With r2SCAN meta-GGA, we obtain for C1 Fe2 Sc2 Si2 [C2/m] an atomic volume of 13.6 Å³ per atom. With r2SCAN+D4, we obtain for hexagonal lutetium hydroxide an atomic volume of 8.1 Å³ per atom. With r2SCAN meta-GGA, we obtain for Cl6 Li1 Lu1 Tl2 [Fm-3m] an atomic volume of 26.3 Å³ per atom. Calculations on Cu1 Ga2 N4 P1 [I-4] with r2SCAN meta-GGA yield an atomic volume of 10.4 Å³ per atom. Calculations on Fe1 Te1 Th1 [Pnma] (spin-restricted) with r2SCAN+rVV10 yield an atomic volume of 22.5 Å³ per atom. With DFT (PBE), we obtain for K2 P2 Sn1 [Ibam] an atomic volume of 32.3 Å³ per atom. Calculations on KNaSiF6 [P42/mmc] with r2SCAN meta-GGA yield an atomic volume of 13.9 Å³ per atom. In the lab, KNaSiF6 (Pnma) shows a volume of 13.94 Å³/atom (diffraction). With r2SCAN meta-GGA, we obtain for Mn6 Sn6 Zr1 [P6/mmm] an atomic volume of 18.8 Å³ per atom. With DFT (PBE), we obtain for orthorhombic Ga2Se3 [Imm2] an atomic volume of 26.3 Å³ per atom. In experiments on Ga2Se3 (Cc), the volume is 24.56 Å³/atom (diffraction). With DFT (PBE), we obtain for Li1 Ru1 Sn4 [I4/mcm] an atomic volume of 21.2 Å³ per atom. As measured, Li1 Ru1 Sn4 (I4/mcm) has a volume of 20.43 Å³/atom (diffraction). With r2SCAN meta-GGA, we obtain for K3 Ni2 O4 [Cmcm] an atomic volume of 15.9 Å³ per atom. Experimentally, it has a volume of 16.02 Å³/atom (diffraction). With DFT (PBE), we obtain for Bi1 Cs1 Sr1 [P4/nmm] an atomic volume of 51.4 Å³ per atom. With r2SCAN meta-GGA, we obtain for Al1 Hf1 V1 [R-3m] (spin-restricted) an atomic volume of 16.8 Å³ per atom. With DFT (PBE), we obtain for Hg2 Y1 [P6/mmm] an atomic volume of 24.4 Å³ per atom. In experiments on Hg2 Y1 (P6/mmm), the volume is 23.23 Å³/atom (diffraction). Calculations on γ-silicon nitride [Fd-3m] with DFT (PBE) yield an atomic volume of 8.4 Å³ per atom. When Si3N4 (P63/m) is measured, the volume is 10.39 Å³/atom (150 K, diffraction). Calculations on Pt3Be2Te2 [R-3m] with rev-vdW-DF2 yield an atomic volume of 17.2 Å³ per atom. Calculations on Ba1 P1 Ru1 [P213] with r2SCAN+rVV10 yield an atomic volume of 22.7 Å³ per atom. Calculations on MoRuGe [Pnma] (no spin) with r2SCAN meta-GGA yield an atomic volume of 14.7 Å³ per atom. With DFT (PBE), we obtain for S2 Te1 Tl1 [C2/m] an atomic volume of 27.3 Å³ per atom. With DFT (PBE), we obtain for C2 Li1 Mg1 Ni6 [Fm-3m] an atomic volume of 10.9 Å³ per atom. With r2SCAN+rVV10, we obtain for K2BeP2 [Cmc21] an atomic volume of 22.6 Å³ per atom. With DFT (PBE), we obtain for perovskite CaTcO3 an atomic volume of 11.8 Å³ per atom. Experimentally, it has a volume of 11.56 Å³/atom (293 K, diffraction). Calculations on KCuZrTe3 [Cmcm] with DFT (PBE) yield an atomic volume of 30.4 Å³ per atom. With DFT (PBEsol), we obtain for As2 La1 Ni2 [I4/mmm] an atomic volume of 16.7 Å³ per atom. With r2SCAN meta-GGA, we obtain for Co1 Mg1 Ni1 [Amm2] an atomic volume of 13.0 Å³ per atom. Calculations on Au1 Rb2 Sn1 [Cmcm] with r2SCAN meta-GGA yield an atomic volume of 39.9 Å³ per atom. Calculations on Na3 O4 Rb2 Tl1 [P21/m] with r2SCAN meta-GGA yield an atomic volume of 17.8 Å³ per atom. With r2SCAN meta-GGA, we obtain for Fe1 O1 Se4 Sr4 [R-3m] an atomic volume of 26.5 Å³ per atom. With r2SCANh, we obtain for LuCd2TaO6 [R3] an atomic volume of 13.1 Å³ per atom. Calculations on Co1 O6 Ru1 Sr2 [C2/m] with r2SCAN meta-GGA yield an atomic volume of 12.2 Å³ per atom. With r2SCAN meta-GGA, we obtain for BaFeCoGe2 [P4/nmm] an atomic volume of 20.7 Å³ per atom. With r2SCANh, we obtain for AlSiS3 [C2/m] an atomic volume of 20.0 Å³ per atom.